Computed values

| Crystal | Space group | System | Method | Remark | Result | measured |
|---|---|---|---|---|---|---|
| Ag1 Ca1 Ga1 Sb2(11-20) surface | P3m1, trigonal | 6.8-Å-thick slab | PET-OMAD-S (machine-learned potential) | - | specific surface energy 0.5 J/m2 | - |
| Br1 I1 In2(010) surface | Amm2, orthorhombic | 11.6-Å-thick slab | DFT-PBE | - | calculated bandgap 1.3 eV | - |
| B33 ZrNi | - | - | SevenNet-0 (machine-learned potential) | - | formation energy -0.4 eV per atom | formation enthalpy = -101 kJ/mol (give or take 0.016, by direct synthesis calorimetry) |
| Mo1 Nb1 S4 | P-6m2, hexagonal | neutral missing S atom (next to 3 Nb), 24 atoms/cell | DFT (LDA) | - | DOS within ~0.4 eV of EF 0.280 states/eV per atom | - |
| Br2 Cd3 Cl2 F2 | Fmmm, orthorhombic | - | optB88-vdW | - | mean atomic volume 29 Å3/atom | - |
| zinc-blende CdTe | F-43m, cubic | P atom occupying a Te lattice site, sublattice concentration 1/16 | DFT-PBE | - | lattice parameter a 6.568 Å; average of the 4 shortest interatomic distances from the doping site 2.534 Å; per-atom volume change ΔV/V0 -2.248 % | - |
| Al2 Ga2 O8 Sn1 | C2/m, monoclinic | neutral missing Ga atom, 39 atoms/cell | DFT (r2SCAN) | - | average nearest-neighbor outward relaxation at the defect site 0.169 Å; largest displacement magnitude among host-lattice atoms 0.312 Å | - |
| Ag2 Au1(10-11) surface | P-3m1, trigonal | 12.0-Å-thick slab | DFT-PBEsol | - | DOS within ~0.2 eV of EF 0.277 states/eV per atom | - |
| MnFe4B2Si | I4/mcm | - | TPSS | - | DOS within ~0.4 eV of EF 0.756 states/eV per atom; spin polarization ratio near the Fermi energy -18.75 %; largest on-site spin moment 2.143 Bohr magnetons | - |
| Al1 In1 | P4/mmm, tetragonal | Pb atom occupying an In lattice site, sublattice concentration 1/16 | DFT (r2SCAN) | doubtful: the k-mesh, or the interpolation on it, may be too coarse | lattice parameter a 3.226 Å; lattice constant c 4.143 Å | - |
| α-GaN(10-10) surface | - | 8.4-Å-thick slab | DFT-PBE | - | specific surface energy 1.5 J/m2 | - |
| Cu2 Zn1(100) surface | C2/m, monoclinic | 3.9-Å-thick slab | DFT-PBE | - | DOS within ~0.2 eV of EF 0.332 states/eV per atom | - |
| S1 Se1 Ti1 | - | As atom occupying a S lattice site in a sheet, sublattice concentration 1/12 | DFT-PBEsol | - | lattice parameter a 3.414 Å; z_max − z_min of the atomic positions 3.177 Å; average of the 3 shortest interatomic distances from the doping site 2.493 Å; change in the in-plane area per atom 0.028 % | - |
| Al4 Ga1 N5 | C2/m, monoclinic | - | SevenNet-0 (machine-learned potential) | without LO-TO splitting | highest Γ-point phonon frequency 745 cm-1 | - |
| Fe2 Ni3 | - | (100) thin film, film thickness ~7 Å, {211}-oriented with respect to the parent cubic axes, Pt in place of the outermost Ni | DFT-PBE | - | workfunction 4.9 eV | - |
| Al2 N5 Sc3 | C2/m, monoclinic | - | DFT-PBEsol | - | electron band mass 0.30 m_0 | - |
| Co1 Cu1(11-20) surface | P-6m2, hexagonal | 8.6-Å-thick slab | DFT-PBEsol | - | specific surface energy 2.3 J/m2 | - |
| Cu1 Ga1 S1 Se1 | Cc, monoclinic | - | DFT-PBEsol | - | minimum atomic pair distance r_min 2.257 Å | - |
| InGa3Al2N6 | Cm | - | DFT-PBE | - | lattice parameter a 16.93 Å; lattice parameter b 3.236 Å; lattice constant c 5.264 Å | - |
| C2 Ge3 Si3 Sn2 | Cm, monoclinic | - | RPBE | - | DOS within ~0.4 eV of EF 0.141 states/eV per atom | - |
| galena (PbS) | - | (001) surface plane, 8.9-Å-thick slab | HSE06@PBE | - | conduction band minimum below the vacuum level 3.3 eV | PbS (Fm-3m): electron affinity = 4.6 eV (300 K) |
| C3 Hf5 N3 Zr1 | Cm, monoclinic | - | DFT-PBE | - | average distance from N to its 6 nearest neighbors 2.304 Å; average distance from C to its 6 nearest neighbors 2.299 Å | - |
| S1 Se3 Sn2 | P21/m, monoclinic | - | rev-vdW-DF2 | - | lattice parameter a 6.610 Å; lattice parameter b 3.826 Å; lattice constant c 12.10 Å; lattice angle β of the conventional cell 90.35 degrees | - |
| Cr3 Si1 | Pm-3n, cubic | - | DFT (LDA) | - | DOS within ~0.4 eV of EF 0.687 states/eV per atom | - |